Computed values

## potassium calcium gold antimonide (KCaAu2Sb2) [P-3m1]
r2SCAN+rVV10 results
bulk modulus B: 43 GPa

## CsMnGeTe4 [I222]
GGA-PBE results
formation energy: -0.32 eV atom⁻¹

## Ni-Be compound NiBe3 [P6_3/mmc]
r²SCAN results
mass per unit volume: 4.26 g/cm^3
signed distance to the hull of all other phases (positive above): 18 meV per atom
cohesive energy E_c: 4.29 eV atom⁻¹
density of states at the Fermi energy: 0.29 per eV per atom

## scandium tungsten nitride (ScWN3) [R3c]
r²SCAN results
formation energy: -1.10 eV atom⁻¹

## P4O8 [C2/c]
PBE+D3 results
total magnetic moment per atom: 0.00 μB/atom

## Rh3B [Pnma]
r²SCAN results
total magnetic moment per atom: 0.00 μB/atom

## calcium chromium chloride (Ca2CrCl6) [P312]
the learned potential PET-OMATPES, at its own relaxed structure and not DFT's results
MLIP-relaxed volume: 37.65 Å^3/atom
E_f (MLIP energies, MLIP-relaxed geometries): -2.180 eV atom⁻¹
MLIP energy above competing phases (MLIP-relaxed structures): 129 meV per atom

## cesium rubidium gadolinium iodide (Cs2RbGdI6) [R3]
GGA-PBE results
mass per unit volume: 3.65 g/cm^3
signed distance to the hull of all other phases (positive above): 18 meV per atom
cohesive energy E_c: 2.89 eV atom⁻¹

## Ca3MgB16O28 [Pm]
r²SCAN results
volume per atom: 8.1 Å^3/atom

## Pt5GeSi [P4/mmm]
r²SCAN results
formation energy: -0.46 eV atom⁻¹

## thallium niobium fluoride (TlNbF6) [Fm-3m], spin-restricted
r2SCAN+U results
formation energy: -3.08 eV atom⁻¹

## CoMoBr3Cl2 [P-1]
r2SCAN+rVV10 results
total magnetic moment per atom: 0.00 μB/atom

## manganese(II) fluoride [P-3m1]
r2SCAN+U results
mass per unit volume: 3.95 g/cm^3
signed distance to the hull of all other phases (positive above): 56 meV per atom
observed: MnF2 (tetragonal, P42/mnm): density 3980 kg/m³ (298 K)

## yttrium platinum arsenide (YPtAs) [P6_3/mmc]
r2SCAN+rVV10 results
mass per unit volume: 9.96 g/cm^3
signed distance to the hull of all other phases (positive above): -21 meV per atom
cohesive energy E_c: 5.89 eV atom⁻¹
density of states at the Fermi energy: 0.22 per eV per atom

## lithium fluoride [P-6m2]
HSE results
computed smallest direct band-gap energy E_g,dir: 11.50 eV
observed: LiF (NaCl structure, Fm-3m): band gap 13.6 eV

## lutetium platinum boride (LuPt2B) [P6_222]
r²SCAN results
bulk modulus B: 182 GPa

## CuMn2Sb2O6(OH)4 [P2_1/c]
a study of an altermagnet's splitting in HSE06 (with r2SCAN's k-mesh correction) results
remark: from a coarse k-mesh
average altermagnetic splitting ⟨ΔE⟩ from HSE06: 0.054 eV

## MnVO3 [P-1]
r²SCAN results
volume per atom: 10.4 Å^3/atom

## strontium chromium vanadium oxide (Sr2CrVO6) [Fm-3m], element: Cr
PBEsol+U+V (U and V by linear response) results
largest atomic magnetic moment from PBEsol+U+V: 2.39 Bohr magnetons

## PbO [P-43m]
HSE results
computed smallest direct band-gap energy E_g,dir: 1.84 eV
observed: PbO (P4/nmm): smallest direct gap 2.84 eV (300 K, optical absorption)

## Pb3BiO4F [P4mm]
rev-vdW-DF2 results
formation energy: -1.40 eV atom⁻¹

## NaBiTeSe [P3m1], spin-restricted
r2SCAN+rVV10 results
computed E_gap: 1.44 eV

## NaLi2AsO4 [Pmn2_1]
r²SCAN results
formation energy: -2.02 eV atom⁻¹

## TaIr5P [P4/mmm]
r²SCAN results
volume per atom: 14.6 Å^3/atom